Calculated properties

Q: What does MACE-MPA-0 (machine-learned potential) give for Hf₂Zr₂Al₃ (P6/mmm, no. 191) (+1% isotropic strain within the (0001) plane)?
A: The atomic volume is 19.6 Å³/atom.

Task: estimate the DFT-HSE06 result for KZnCl₃ (Pm3̄m, no. 221).
Answer: atomic volume 24.0 Å³/atom

Experimentally, Sb (R-3m) has a volume of 29.99 Å³/atom (78 K, diffraction).
Q: What does MS1 give for Sb (P4/mmm)?
A: The atomic volume is 29.0 Å³/atom.

Q: What does DFT-PBEsol give for V₂WCr₂ (R3̄m, no. 166)?
A: The atomic volume is 12.7 Å³/atom.

Task: estimate the PET-MAD-S 1.6 (machine-learned potential) result for ordered ZnS₀.₂₅Te₀.₇₅ (R3m, no. 160).
Answer: atomic volume 26.2 Å³/atom

Q: What does EAM (force field) give for MgFePd6 (P4/mmm) (-1% biaxial strain in the (001) plane)?
A: The atomic volume is 15.0 Å³/atom.

Q: What does DFT-PBEsol give for Hf₄Mo (C2/m, no. 12)?
A: The atomic volume is 20.1 Å³/atom.

Task: estimate the DFT-PBEsol result for ZrTa₂NiSi₄ (Pmm2, no. 25) (at p = 3 GPa).
Answer: atomic volume 14.7 Å³/atom

Q: What does HSE06+D3 give for Ca2Al2Te5 (P-3m1) (-0.8% biaxial strain in the (0001) plane)?
A: The atomic volume is 32.6 Å³/atom.

Q: What does DFT-HSE06 give for Ir2SbAsS2 (P21)?
A: The atomic volume is 17.3 Å³/atom.

Q: What does HSE06+D3 give for C₄H₉NO₄Se (Pc, no. 7)?
A: The atomic volume is 9.8 Å³/atom.

Task: estimate the DFT-HSE06 result for nickel carbide (P6₃22, no. 182).
Answer: atomic volume 9.5 Å³/atom

As measured, unstrained MgGeO3 (C2/c) has a volume of 10.88 Å³/atom (293 K, diffraction).
Task: estimate the PET-OMAD-S (machine-learned potential) result for magnesium metagermanate (Pbca, no. 61) (-0.75% isotropic strain within the (001) plane).
Answer: atomic volume 11.2 Å³/atom

Task: estimate the DFT (LDA) result for CaYCo₂Si (Imm2, no. 44).
Answer: atomic volume 16.8 Å³/atom

Task: estimate the DFT-PBEsol result for In2SnGeS4 (P2/m).
Answer: atomic volume 21.6 Å³/atom

In the lab, unstrained Ge (P43212) shows a volume of 20.45 Å³/atom (diffraction).
Task: estimate the MACE-MPA-0 (machine-learned potential) result for germanium-III (+0.5% isotropic strain within the (001) plane).
Answer: atomic volume 22.1 Å³/atom